{"formula": "SrAu₅", "sg": "P6/mmm, #191", "xc": "PET-OMAD-S (machine-learned potential)", "volume [Å³/atom]": 21, "lab value": "volume 21.10 Å³/atom (diffraction)"}
{"formula": "V2Mn", "sg": "P-3m1", "xc": "SevenNet-l3i5 (machine-learned potential)", "volume [Å³/atom]": 13}
{"formula": "Zn₆P₃Br₂Cl", "sg": "P31m, #157", "xc": "r2SCAN+D4+SOC", "volume [Å³/atom]": 23}
{"formula": "Ta₃Se₃S", "sg": "Cm, #8", "xc": "MACE-MPA-0 (machine-learned potential)", "volume [Å³/atom]": 19}
{"formula": "lanthanum monosulfide", "sg": "I4/mmm, #139", "xc": "r²SCAN", "volume [Å³/atom]": 26, "lab value": "LaS (Fm-3m): volume 25.08 Å³/atom (diffraction)"}
{"formula": "wurtzite aluminum phosphide", "xc": "PBEsol", "volume [Å³/atom]": 20}
{"formula": "dhcp aluminum", "xc": "MACE-MPA-0 (machine-learned potential)", "volume [Å³/atom]": 16, "lab value": "Al (Fm-3m): volume 16.60 Å³/atom (diffraction)"}
{"formula": "Sr₂HfTiO₆", "sg": "I4/m, #87", "xc": "PBE+U", "volume [Å³/atom]": 13}
{"formula": "NbPt₂", "sg": "Immm, #71", "xc": "MACE-MPA-0 (machine-learned potential)", "volume [Å³/atom]": 16, "lab value": "volume 15.60 Å³/atom (diffraction)"}
{"formula": "monoclinic Nb₆C₅", "xc": "MACE-MPA-0 (machine-learned potential)", "volume [Å³/atom]": 12, "lab value": "volume 12.00 Å³/atom (diffraction)"}
{"formula": "rock-salt PbTe", "sg": "Fm-3m", "xc": "PET-MAD-S 1.6 (machine-learned potential)", "volume [Å³/atom]": 35, "lab value": "volume 33.61 Å³/atom (298 K, diffraction)"}
{"formula": "ZrTiAs₂Br₂", "sg": "P2/m, #10", "xc": "PBE+D3(BJ)", "volume [Å³/atom]": 23}
{"formula": "SnGeS₂Se₂", "sg": "Cm, #8", "xc": "PBE+D3(BJ)", "volume [Å³/atom]": 22}
{"formula": "B2 AlCo", "sg": "Pm-3m", "xc": "RPBE", "volume [Å³/atom]": 12}
{"formula": "Hg3S2Se", "sg": "Cm", "xc": "PET-OMAD-S (machine-learned potential)", "volume [Å³/atom]": 26}
{"formula": "TeSe", "sg": "C2", "xc": "PBEsol+D3(BJ)", "remark": "doubtful: it relaxed to a cell whose proportions differ from the given one's by over 8%", "volume [Å³/atom]": 26}
{"formula": "ZnAl2O4 spinel", "sg": "Fd-3m", "xc": "AM05", "volume [Å³/atom]": 10, "lab value": "volume 9.44 Å³/atom (diffraction)"}
{"formula": "Mg₈SiGe₃", "sg": "Pm-3m, #221", "xc": "PET-MAD-S 1.6 (machine-learned potential)", "volume [Å³/atom]": 21}
{"formula": "CoCu₂", "sg": "Fm-3m, #225", "xc": "MEAM (force field)", "volume [Å³/atom]": 14}
{"formula": "In₃GaSe₄", "sg": "Pm, #6", "xc": "PBE+D3(BJ)", "volume [Å³/atom]": 28}
{"formula": "Sr₃ZrTi₂O₉", "sg": "Cmmm, #65", "xc": "MACE-MPA-0 (machine-learned potential)", "volume [Å³/atom]": 13}
{"formula": "Ga₂SeS", "sg": "P3m1, #156", "xc": "PBE+D3", "volume [Å³/atom]": 24}
{"formula": "Al₂GaF₉", "sg": "P-3m1, #164", "xc": "SevenNet-0 (machine-learned potential)", "volume [Å³/atom]": 13}
{"formula": "GdCo₂Ni₃", "sg": "Cmmm, #65", "xc": "PBEsol", "remark": "not the ground state", "volume [Å³/atom]": 13}